{"compound": "K3TaSeTe3", "space_group": "R3m", "method": "DFT-HSE06", "calculated maximum gap around the Fermi energy [eV]": 2.064, "calculated electronic gap between occupied and empty levels [eV]": 2.064}
{"compound": "8H-carborundum", "system": "point defect Fe_{Si} (site 1 of 4), 12.5% Fe substitution", "method": "DFT-HSE06", "calculated maximum gap around the Fermi energy [eV]": 1.004, "calculated electronic gap between occupied and empty levels [eV]": 1.004, "measured": "undoped SiC (8H, P63mc): band gap = 2.86 eV (indirect, exciton gap)"}
{"compound": "ordered In₀.₅Al₀.₅P₀.₅As₀.₅", "space_group": "Cm", "system": "point defect In_{Al}⁰ (next to 1 As and 3 P), 36-atom supercell", "method": "HSE06@PBE", "calculated maximum gap around the Fermi energy [eV]": 1.824, "calculated electronic gap between occupied and empty levels [eV]": 1.824}
{"compound": "K₂Pd₃Se₄", "space_group": "Fddd", "method": "DFT-HSE06", "calculated maximum gap around the Fermi energy [eV]": 1.530, "calculated electronic gap between occupied and empty levels [eV]": 1.530}
{"compound": "perovskite calcium titanium trioxide", "space_group": "Pnma", "system": "point defect Y_{Ca}, 1 out of 8", "method": "DFT-r2SCAN", "calculated maximum gap around the Fermi energy [eV]": 3.017, "calculated electronic gap between occupied and empty levels [eV]": 0.000, "measured": "undoped CaTiO3 (perovskite, Pnma): band gap = 3.56 eV"}
{"compound": "ordered Ga₀.₆Al₀.₄P₀.₂As₀.₈", "space_group": "P1", "method": "AK13", "calculated maximum gap around the Fermi energy [eV]": 2.203, "calculated electronic gap between occupied and empty levels [eV]": 2.203}
{"compound": "SrCa₅Se₆", "space_group": "C2/m", "method": "DFT-HSE06", "calculated maximum gap around the Fermi energy [eV]": 3.013, "calculated electronic gap between occupied and empty levels [eV]": 3.013}
{"compound": "ordered GaTe₀.₅Se₀.₁₂₅S₀.₃₇₅", "space_group": "Pm", "method": "rev-vdW-DF2", "calculated maximum gap around the Fermi energy [eV]": 0.441, "calculated electronic gap between occupied and empty levels [eV]": 0.441}
{"compound": "ordered Y₂Se₂.₅Te₀.₅", "space_group": "C2/m", "system": "point defect Te_{Se}⁰ (site 2 of 3), 30-atom supercell", "method": "DFT-HSE06", "calculated maximum gap around the Fermi energy [eV]": 0.757, "calculated electronic gap between occupied and empty levels [eV]": 0.757}
{"compound": "Sc₆AlN₇", "space_group": "I4/mmm", "method": "DFT-HSE06", "calculated maximum gap around the Fermi energy [eV]": 0.998, "calculated electronic gap between occupied and empty levels [eV]": 0.998}
{"compound": "double perovskite Ca₂MnWO₆", "system": "point defect Nb_{W}, 1 out of 4", "method": "DFT-r2SCAN", "remark": "not the ground state", "calculated maximum gap around the Fermi energy [eV]": 0.474, "calculated electronic gap between occupied and empty levels [eV]": 0.000}
{"compound": "ordered Hg₀.₅Zn₀.₅Se₀.₅Te₀.₅", "space_group": "R3m", "system": "point defect Zn_{Hg}⁰ (next to 3 Se and 1 Te), 32-atom supercell", "method": "N12-SX", "calculated maximum gap around the Fermi energy [eV]": 0.649, "calculated electronic gap between occupied and empty levels [eV]": 0.649}
{"compound": "Cu₂WO₄", "space_group": "P1̄", "method": "DFT-HSE06", "calculated maximum gap around the Fermi energy [eV]": 2.651, "calculated electronic gap between occupied and empty levels [eV]": 2.651, "measured": "Cu2WO4 (P1): band gap = 1.97 eV (powder, diffuse reflectance)"}
{"compound": "ordered PtS₀.₈SeTe₀.₂", "space_group": "P3m1", "method": "HSE06+D3(BJ)", "remark": "doubtful: the k-points may have missed a band edge, or a crossing of bands", "calculated maximum gap around the Fermi energy [eV]": 0.270, "calculated electronic gap between occupied and empty levels [eV]": 0.270}
{"compound": "Ga₄AlN₃P₂", "space_group": "C2", "method": "r²SCAN0", "calculated maximum gap around the Fermi energy [eV]": 3.406, "calculated electronic gap between occupied and empty levels [eV]": 3.406}
{"compound": "Cs3Na3As2", "space_group": "R-3m", "method": "HISS", "calculated maximum gap around the Fermi energy [eV]": 0.936, "calculated electronic gap between occupied and empty levels [eV]": 0.936}